Calculated properties

compound	space group	method	result	experiment
LiNiOsO4	Imma	r2SCAN+U	largest atomic magnetic moment 1.61 Bohr magnetons; magnetization 0.14 T; modulus of the electron spin polarization P(E_F) 18 %; energy gain of the FM state over the most stable alternative spin configuration -86 meV per magnetic atom	-
orthorhombic Rb2O2 (rubidium peroxide)	#62	HSE06	calculated E_g 3.98 eV	-
Lu3Ir4Ge4	Immm	r²SCAN	formation energy per atom -0.84 eV/atom	-
orthorhombic BeO3Si	#39	PBE0	average volume per atom 10.6 Å³/atom	-
trigonal F6TiV	#163	PBE	largest atomic magnetic moment 1.88 Bohr magnetons; magnetization 0.33 T; energy gain of the FM state over the most stable alternative spin configuration 17 meV per magnetic atom	-
monoclinic H2MnNiO4	#14	r2SCAN+rVV10	magnetic moment per atom 0.12 μB per atom	-
orthorhombic GeH3Cl (chlorogermane)	#36	r2SCAN+D4	formation energy per atom -0.25 eV/atom	-
tetragonal LaLiNb2O7	#119	HSE06	calculated lowest direct bandgap 3.32 eV	-
CdPdF6	R-3	r²SCAN	average volume per atom 13.5 Å³/atom	volume = 13.40 Å³/atom (diffraction)
rhombohedral Br6Cs2LiSc	#166	diffusion Monte Carlo on cohesion (with LDA's fixed nodes)	DMC cohesive energy 3.60 eV/atom	-
orthorhombic CsCu2F7	#26	r²SCAN	formation energy per atom -1.97 eV/atom	-
rhombohedral As3NaZn4	#160	r²SCAN	formation energy per atom -0.34 eV/atom	-